| compound | symmetry | method | average volume per atom [Å^3/atom] | observed |
|---|---|---|---|---|
| Ag16Cu8PdP7Se32 | P1 | r²SCAN | 22.9 | - |
| Ba1 O6 Sn1 Te1 | P312 | r²SCAN | 15.9 | - |
| trirutile-type Al2TeO6 | - | r2SCAN+U+rVV10 | 9.6 | - |
| Ca1 Cu1 Pt1 | Imma | r2SCAN+rVV10 | 17.2 | - |
| CaAl2As2O7 | R32 | r²SCAN | 14.4 | - |
| Co3P (tricobalt phosphide) | I-4 | r²SCAN | 10.6 | - |
| Mn3 N1 | P6_322 | optB86b-vdW | 9.9 | - |
| Mg3MoO6 | R-3 | r2SCAN+rVV10 | 10.7 | - |
| CsMgAlF6 | Imma | r2SCAN+rVV10 | 13.9 | - |
| Mg2 O4 Zr1 | Pbam | r²SCAN | 11.4 | - |
| Ca1 Mg2 Sb2 | P-3m1 | HSE | 28.4 | volume = 28.51 Å³/atom (diffraction) |
| Li1 Pd2 Sn1 | Fm-3m | r²SCAN | 15.6 | volume = 15.36 Å³/atom (diffraction) |
| Cd3 In2 Te6 | C2 | r2SCAN+rVV10 | 34.9 | - |
| Ni4CuZn3 | P4/mmm | r²SCAN | 11.4 | - |
| Pb4 S5 Sb2 Te2 | R-3m | r2SCAN+rVV10 | 27.6 | - |
| Ba2 Mg6 Si3 | C2/m | r²SCAN | 28.2 | - |
| TiV2O7 | Pa-3 | r2SCAN+U | 15.8 | - |
| Ga8 Ir1 Zr2 | P4/mmm | r²SCAN | 17.1 | - |
| Ge2Te3 | P-3 | r2SCAN+rVV10 | 35.7 | - |
| RbWOBr4 | C2 | r2SCAN+rVV10 | 27.6 | - |
| Ba8 C8 F16 O24 Tc1 Zn7 | Pm | r²SCAN | 12.6 | - |
| B2 AuZn | - | r²SCAN | 15.6 | volume = 15.48 Å³/atom (diffraction) |
| ordered Mg0.8Zn0.2O | Cmc2_1 | HSE | 11.8 | - |
| Ba24 O40 Ru1 V7 | Imm2 | r²SCAN | 17.6 | - |
| Ba1 Cu8 P4 | I4/m | r²SCAN | 15.2 | volume = 15.49 Å³/atom (diffraction) |
| Fe3 Ga2 Si2 | I4/mmm | r²SCAN | 11.8 | - |
| As16 Hg7 W1 | P1 | r²SCAN | 26.9 | - |
| O19 Sr7 W4 | C2/m | r²SCAN | 13.2 | - |
| Ga3 N3 O1 Zn1 | P1 | r2SCAN+rVV10 | 11.4 | - |
| Mo7 Nb8 O32 Sb1 | Fmm2 | HSE | 12.0 | - |
| Bi1 Ga15 Se32 Te8 | I-4 | r²SCAN | 27.3 | - |
| Ba1 O3 Sr2 | Immm | r2SCAN+rVV10 | 18.3 | - |